## Al5Y3O12 garnet
DFT-r2SCAN results
remark: without LO-TO splitting
maximum zone-center phonon frequency (no LO-TO splitting): 867 1/cm
observed: highest zone-centre phonon = 857 cm⁻¹ (garnet, powder, 300 K, Raman spectroscopy)

## monoclinic K3SnHF8 (C2/c)
DFT-r2SCAN results
remark: has imaginary modes; without LO-TO splitting
maximum zone-center phonon frequency (no LO-TO splitting): 1551 1/cm

## monoclinic Ni3AgBa2F12 (C2/m)
r2SCAN+U results
remark: has imaginary modes; without LO-TO splitting
maximum zone-center phonon frequency (no LO-TO splitting): 535 1/cm

## ZrTiS4 (C2/m)
r2SCAN+rVV10 results
remark: without LO-TO splitting
maximum zone-center phonon frequency (no LO-TO splitting): 350 1/cm

## NiFeS4 (P21/c)
DFT-r2SCAN results
remark: without LO-TO splitting
maximum zone-center phonon frequency (no LO-TO splitting): 466 1/cm

## clinopyroxene CoSrGe2O6
r2SCAN+U results
remark: without LO-TO splitting
maximum zone-center phonon frequency (no LO-TO splitting): 829 1/cm

## monoclinic ScPdLa2O6 (C2/m)
DFT-r2SCAN results
remark: has imaginary modes; without LO-TO splitting
maximum zone-center phonon frequency (no LO-TO splitting): 682 1/cm

## orthorhombic NbBa3F10 (Cmcm)
DFT-r2SCAN results
remark: without LO-TO splitting
maximum zone-center phonon frequency (no LO-TO splitting): 546 1/cm

## triclinic MnVO5P (P-1)
r2SCAN+U results
remark: without LO-TO splitting
maximum zone-center phonon frequency (no LO-TO splitting): 1038 1/cm

## trigonal Ga6Nb10C (P-31m)
DFT-r2SCAN results
remark: without LO-TO splitting
maximum zone-center phonon frequency (no LO-TO splitting): 534 1/cm

## MgSn3Te4 (P4/mmm)
r2SCAN+rVV10 results
remark: without LO-TO splitting
maximum zone-center phonon frequency (no LO-TO splitting): 193 1/cm

## trigonal HfFe2Ba3O8 (P-3m1)
r2SCAN+U results
remark: has imaginary modes; without LO-TO splitting
maximum zone-center phonon frequency (no LO-TO splitting): 802 1/cm